Crystal	Space group	Case	Theory	Result	lab value
SnZrO3	Pm-3m	-	HSE06	calculated minimum direct band gap 2.683 eV	-
ordered W$_{0.5}$Mo$_{0.5}$O$_3$	Amm2	-	HSE06	calculated band gap E$_g$ 2.67 eV	-
HfZrTiO$_6$	P3m1	-	PBEsol	m$_h$* (harmonic average over directions) 0.698 m_e	-
K$_2$Sb$_2$HfS$_6$	P-3	-	PBEsol	lattice constant a 6.762 Å; c-axis lattice parameter 7.316 Å; mass per unit volume 3.969 g cm⁻³; average nearest-neighbor distance 2.671 Å	-
WMo$_2$N$_3$	P-6m2	-3% uniaxial strain along [0001], other dimensions held	PBEsol	average nearest-neighbor distance 2.130 Å; d$_{min}$(Mo–first shell) 2.124 Å; largest Mo–ligand distance in the first coordination shell 2.146 Å	-
Ba$_2$ZrPbO$_6$	P4/mmm	at 2.5 GPa	HSE06	calculated minimum direct band gap 2.284 eV	-
ordered Cd$_{0.75}$Hg$_{0.25}$Te	P-43m	at 2 GPa	Stillinger-Weber (force field)	average volume per atom 32.5 Å³/atom	-
Cd$_2$Bi$_2$Se$_5$	P-3m1	-	r²SCAN+rVV10	m$_h$* (harmonic average over directions) 0.412 m_e	-
Cs2AuSbI6	P4/mmm	-	PBEsol	E$_{form}$ -0.92 eV atom⁻¹	-
α-GeSe	Pnma	-1.5% uniaxial strain along [001]	PBE0@PBE	calculated minimum direct band gap 1.927 eV	unstrained GeSe (Pnma): smallest direct gap 1.15 eV (single crystal, room-temperature absorption)
KNaH$_2$O$_2$	Pm	-	MACE-MPA-0 (machine-learned potential)	compression modulus 11 GPa	-
hafnium monoboride	Fm-3m	on the lattice of HfC	r2SCAN	DOS near E$_F$ (about ±0.2 eV) 0.460 states/eV per atom; mean magnitude of the group velocity on the Fermi surface 7.802 10⁵ m/s	-